Calculations on MgAg2SnS4 [P-42m] with rVV10 (remark: without LO-TO splitting) yield a top zone-centre optical mode of 334 cm^-1.

Calculations on NaBC [P63/mmc] (+3% equibiaxial strain in (0001), other strain components zero) with r²SCAN (remark: without LO-TO splitting) yield a top zone-centre optical mode of 942 cm^-1.

Calculations on TiAuB [Cmcm] (at the lattice parameters of TiCuB) with r²SCAN (remark: without LO-TO splitting) yield a top zone-centre optical mode of 966 cm^-1.

With rVV10, we obtain for Sb4Se3 [Pnma] (remark: without LO-TO splitting) a top zone-centre optical mode of 194 cm^-1.

Calculations on MgSc2Hf [P4/mmm] with HSE (remark: without LO-TO splitting) yield a top zone-centre optical mode of 247 cm^-1.

Calculations on Ti3CuAl2 [P2/m] with GGA-PBEsol (remark: without LO-TO splitting) yield a top zone-centre optical mode of 359 cm^-1.

With HISS, we obtain for ordered Na2AuP0.5As0.5 [Amm2] (remark: without LO-TO splitting) a top zone-centre optical mode of 337 cm^-1.

Calculations on Sc5SbBi4 [Immm] with GGA-PBEsol (remark: without LO-TO splitting) yield a top zone-centre optical mode of 209 cm^-1.

Calculations on TlVF6 [R-3m] (at the lattice parameters of TlTaF6) with HSE (remark: without LO-TO splitting) yield a top zone-centre optical mode of 681 cm^-1.

Calculations on L12 Pt3Ag (+1.6% axial strain in the [001] direction) with HSEsol (remark: without LO-TO splitting) yield a top zone-centre optical mode of 211 cm^-1.

Calculations on In5PSb4 [R3m] (+3% biaxial strain in the (0001) plane) with r²SCAN (remark: without LO-TO splitting) yield a top zone-centre optical mode of 291 cm^-1.

Calculations on InAlTe3 [Cc] with LDA (remark: without LO-TO splitting) yield a top zone-centre optical mode of 346 cm^-1.

Calculations on ordered Sn1.5Si1.5Pb [P3m1] (+0.5% (10-10) biaxial strain) with r²SCAN (remark: doubtful: differences from other cells or methods may come from unequal k-meshes, smearings or other settings; without LO-TO splitting) yield a top zone-centre optical mode of 320 cm^-1.

With LDA+SOC, we obtain for HfTe [I41md] (remark: without LO-TO splitting) a top zone-centre optical mode of 194 cm^-1.

Calculations on Zn2SbBr [I-42d] with optPBE-vdW (remark: without LO-TO splitting) yield a top zone-centre optical mode of 230 cm^-1.

With HSE, we obtain for ordered Hg0.2Zn0.8Te [R3m] (2 GPa) (remark: without LO-TO splitting) a top zone-centre optical mode of 204 cm^-1.

Calculations on WH [P63/mmc] with GGA-PBEsol (remark: without LO-TO splitting) yield a top zone-centre optical mode of 1053 cm^-1.

With GGA-PBEsol, we obtain for IrAgTe4 [P2/m] (1 GPa) (remark: without LO-TO splitting) a top zone-centre optical mode of 181 cm^-1.

Calculations on SrZrP2O8 [C2/m] with HSE (remark: without LO-TO splitting) yield a top zone-centre optical mode of 1225 cm^-1.

With HSE, we obtain for Nb3Ru4Al [I4/mmm] (remark: without LO-TO splitting) a top zone-centre optical mode of 339 cm^-1.

Calculations on NbNiCu2 [P4mm] with HSE (remark: without LO-TO splitting) yield a top zone-centre optical mode of 257 cm^-1.

Calculations on ZrTe2S6 [C2/m] with PET-OMat-S+D3(BJ) (machine-learned potential) (remark: without LO-TO splitting) yield a top zone-centre optical mode of 308 cm^-1.

With HSE, we obtain for dilithium peroxide (LiO) [P42/mnm] (-0.8% axial strain in the [100] direction) (remark: without LO-TO splitting) a top zone-centre optical mode of 941 cm^-1. In the lab, unstrained LiO (P63/mmc) shows a highest zone-centre phonon of 790 cm⁻¹ (powder, Raman).

Calculations on Ti2ZnGa [P4/mmm] with GGA-PBEsol (remark: without LO-TO splitting) yield a top zone-centre optical mode of 266 cm^-1.